Within DFT-PBEsol, Hf1 N2 Nb1 (P-6m2) (1 + 1 superlattice) is found to have a transverse acoustic velocity v_T in polycrystalline form of 3.924 km s⁻¹ and a Debye temperature derived from elastic moduli of 585.6 K. ZnIn4P4Se (R3m) was studied in hybrid DFT (HSE06), where its cell volume per atom equals 25.3 Å³ per atom. Mn6FeCoNi4 (I4/mmm) was studied in DFT-PBEsol, where its DOS near E_F (about ±0.4 eV) equals 0.931 states/eV per atom, its spin polarization near the Fermi level equals 8.54 %, its G_VRH equals 80.58 GPa, its VRH Young's modulus equals 211.4 GPa, its largest normal-mode wavenumber at the simulation cell's Brillouin-zone center equals 300.7 cm-1 and its maximum site-projected spin moment equals 3.402 μB. RbTlSb2S4 (C2) was studied in DFT-PBEsol, where its reciprocal of the direction-averaged inverse hole effective mass equals 0.521 m_e. Within PBE0, O5 S1 W2 (P4mm) (+1.5% biaxial strain in the (110) plane) is found to have a calculated E_g^dir of 2.584 eV. Within hybrid DFT (HSE06), CuSi (Immm) (at 2.5 GPa) is found to have a cell volume per atom of 13.8 Å³ per atom. In the lab, BP (F-43m) shows a smallest direct gap of 4.25 eV (film, photo- and electroreflectance). c-BP (-1% uniaxial strain along [110]) was studied in GFN1-xTB (tight binding), where its calculated E_g^dir equals 3.061 eV. Ag2 Ge1 Mg1 S4 (P-42m) was studied in DFT (r2SCAN), where its enthalpy of formation equals -0.63 eV atom⁻¹. Within DFT-PBEsol, Au6 Cd1 Pd1 (I4/mmm) is found to have a cell volume per atom of 16.9 Å³ per atom. Al1 C2 Ta3 (P63/mmc) (+0.5% uniaxial strain along [1-100]) was studied in AM05, where its DOS near E_F (about ±0.4 eV) equals 0.195 states/eV per atom. La1 Mo2 N6 Y1 (Pm) (-2.4% uniaxial strain along [001]) was studied in DFT (LDA), where its calculated E_g^dir equals 1.293 eV. Within SevenNet-l3i5 (machine-learned potential), Mg1 S4 V2 (C2/m) is found to have an enthalpy of formation of -1.08 eV atom⁻¹. chalcopyrite GaAs0.5P0.5 was studied in hybrid DFT (HSE06), where its enthalpy of formation equals -0.49 eV atom⁻¹. Within DD-PBE0, AlSiP (P3m1) (-4.5% uniaxial strain along [0001]) is found to have a calculated E_g^dir of 1.851 eV. Within HISS, Ag1 Au1 Te1 Y2 (P-6m2) (at 3 GPa) is found to have a cell volume per atom of 25.6 Å³ per atom. Na2 Rb1 Sc3 Se6 (Cm) was studied in hybrid DFT (HSE06) (remark: without LO-TO splitting), where its ω_max(Γ) equals 295 cm-1. In1 N4 Sc2 Y1 (Cmmm) was studied in PET-OMat-S (machine-learned potential), where its compression modulus equals 168 GPa. Within DFT (r2SCAN), Nb1 Pt1 Rh2 (P4/mmm) is found to have a room-temperature resistivity of 17.8 μΩ cm. Within r2SCAN+D3(BJ), Ag2 Ca1 Ge1 S4 (I222) is found to have a cell volume per atom of 21.3 Å³ per atom. Cu1 In1 Mn2 Te4 (I-42m) was studied in MACE-MPA-0+D3(BJ) (machine-learned potential), where its enthalpy of formation equals -0.14 eV atom⁻¹. Hg3Zn2Se5 (R3m) was studied in SevenNet-0 (machine-learned potential), where its lowest zone-center optical phonon frequency (negative if imaginary) equals 16.58 cm-1. As measured, O2 S3 Sb2 Sr2 (P21/c) has a band gap of 2.44 eV (powder, diffuse reflectance). Within hybrid DFT (HSE06), O2 S3 Sb2 Sr2 (C2/m) is found to have a calculated E_g^dir of 1.752 eV. Within hybrid DFT (HSE06), ZnSiPSb (I212121) is found to have a ρ_calc of 4.432 g/cm³, an average nearest-neighbor distance of 2.397 Å, a cell length a of 5.673 Å, a lattice parameter b of 5.785 Å, a lattice parameter c of 11.24 Å and an average distance between Sb and its 4 nearest neighbours of 2.569 Å. Within DFT (LDA), Hg1 Zr5 (P4/mmm) (on the lattice of Zr5Zn) is found to have a DOS near E_F (about ±0.2 eV) of 1.002 states/eV per atom.